According to r²SCAN, NaAg3C2O6 [P-3m1] has an enthalpy of formation of -1.07 eV atom⁻¹.
At the LAK level, the neutral point defect Nb_Li in NaLiNb2O6 [R3] (pure-element reservoirs, 40-atom supercell) (remark: doubtful: it includes the strain energy of another functional's geometry) shows a formation energy E_f of 2.91 eV.
According to GGA-PBE, a sheet of BiSb3Se4Te2 has a mixing energy relative to isostructural Bi2Se2Te and Sb2Se2Te sheets of -0.335 meV per atom.
According to GGA-PBEsol, zinc-blende aluminum phosphide [F-43m] has a unit-cell edge length a of 5.467 angstrom, a calculated density of 2.355 g cm⁻³, an average nearest-neighbour interatomic distance of 2.367 angstrom and a mean separation ⟨d⟩ between phosphorus and its 4 closest neighbors of 2.367 angstrom. In experiments on it, a = 5.451 Å (cubic) and the density is 2.4 g/cm³ (cubic, 300 K).
According to HSE, a (001) slab of CaCl2-type calcium bromide (6.5-Å-thick slab) has a calculated VBM–CBM gap of 5.21 eV.
At the PET-MAD-S 1.6 (machine-learned potential) level, the (11-20) surface of AgCuAl [R3m] (4.3 Å film) shows a surface energy of 1.34 J m-2.
At the r²SCAN level, a neutral Sc-on-Hf antisite (site 2 of 3) in ScHf3Al12 [P4mm] (32-atom cell) shows an average DOS within approximately ±0.4 eV of the Fermi level of 0.257 states/eV per atom.
According to SevenNet-l3i5 (machine-learned potential), a (100) slab of Co2NiAl [I4/mmm] (3.5-Å-thick slab) has a surface energy of 2.00 J m-2.
According to HSE06@PBE, the point defect Bi_S in sulfur [P3_221] (sublattice concentration 1/27) has a calculated energy gap between occupied and unoccupied states of 1.415 eV, a total magnetic moment per cell of 1 Bohr magnetons and a largest atomic spin magnetic moment of 0.265 Bohr magnetons.
At the r²SCAN level, the neutral point defect N_C in ZrNbCN [R3m] (28 atoms/cell) shows an average DOS within approximately ±0.4 eV of the Fermi level of 0.323 states/eV per atom.
According to DFT-LDA, Al5InP3As3 [Cm] has a hole conductivity effective mass (directional harmonic mean) of 0.238 m₀.
At the GGA-PBEsol level, a (11-20) slab of GeSi3C3Sn [P3m1] (8.4-Å-thick slab) shows a surface energy of 1.13 J m-2.
According to GGA-PBE, the (10-10) surface of R8 Si [R-3] (6.1 Å film, hydrogen-capped) has a γ (relative to bulk and molecular H2) of 0.099 J m-2.
According to PET-MAD-S 1.6 (machine-learned potential), the (010) surface of CdAl2SnSb4 [Cm] (9.0 Å film) has a surface energy of 0.54 J m-2.
According to GGA-PBEsol, the point defect Se_Te in indium monotelluride [I4/mcm] (sublattice concentration 1/16) has a calculated energy gap between occupied and unoccupied states of 0.000 eV.
At the BLYP level, a sheet of Zr2S2SeTe shows a calculated energy gap between occupied and unoccupied states of 0.040 eV.
According to SevenNet-0 (machine-learned potential), the neutral point defect V_O in HZO [I4_1/a] (pure-element reservoirs, 24-atom supercell) has a formation energy E_f of 6.35 eV.
According to r²SCAN, SnGe [P-3m1] has an average DOS within approximately ±0.4 eV of the Fermi level of 0.470 states/eV per atom.
According to GGA-PBEsol, the neutral point defect V_F (6-fold site) in Cs2NaBiF6 [P4/mmm] (30 atoms/cell) has a max. displacement of host atoms of 0.461 angstrom.
At the GGA-PBEsol level, Al2Cu [P-3m1] shows a cell volume per atom of 14.4 Å^3/atom. In experiments on Al2Cu (I4/mcm), the volume is 14.96 Å³/atom (diffraction).
According to GGA-PBEsol, the neutral point defect V_Si (site 3 of 5) in CSi7 [Amm2] (32-atom cell, Si-rich growth conditions) has a formation energy E_f of 1.91 eV.
According to r²SCAN, a (010) slab of Zr2SiGe [Pmn2_1] (21.0-Å-thick slab) has a work function of 2.58 eV.
According to GGA-PBEsol, the (100) surface of cubic GeTe [Fm-3m] (6.0 Å film) has a surface energy of 0.19 J m-2.
At the r²SCAN level, the (10-10) surface of hcp Ru [P63/mmc] (7.0 Å film) shows a work function of 4.77 eV. Experimentally, it has a work function of 4.6 eV (single crystal, (10-10) face, recommended from several methods).
At the WC level, a (010) slab of SnGeN2 [Ima2] (11.7-Å-thick slab) shows an electron affinity of 3.89 eV.
At the GFN1-xTB (tight binding) level, B8N4AsP3 [R3m] shows a hole conductivity effective mass (directional harmonic mean) of 0.300 m₀ and an energy of mixing ΔE_mix (reference states: B2NP and B2NAs, both in space group R3m) of 19.69 meV per atom.
According to GGA-PBE, the point defect P_S in Sr4SSe3 [R-3m] (sublattice concentration 1/4) has a calculated largest energy gap near the Fermi level of 1.642 eV and a calculated energy gap between occupied and unoccupied states of 0.142 eV.
According to BLYP, the (001) surface of rock-salt ScP [Fm-3m] (10.6 Å film) has a work function of 4.08 eV.
At the GGA-PBEsol level, In2GaAsP2 [Cc] shows a Vickers hardness (empirical model) of 5.358 GPa, a polycrystalline P-wave velocity of 4.814 km s⁻¹, a polycrystalline shear wave velocity of 2.674 km s⁻¹ and a Debye temperature derived from elastic moduli of 306.0 K.
According to r2SCAN+D3(BJ), low quartz (silica) (remark: doubtful: it includes the strain energy of another functional's geometry) has an enthalpy of formation of -3.07 eV atom⁻¹. As measured, it has a formation enthalpy of -217.5 kcal/mol, or -3.144 eV/atom (quartz, 298 K).
At the HSE03 level, a 2D sheet of indium monoselenide [R3m] (1L nanosheet) shows a calculated lowest direct band-gap energy E_dir of 2.355 eV. Experiment gives bulk InSe (rhombohedral, R3m) a smallest direct gap of 1.35 eV.
According to HSE06@PBE, a (11-20) slab of potassium yttrium tetrafluoride [R-3m] (7.9-Å-thick slab) has a valence band maximum below the vacuum level of 9.42 eV.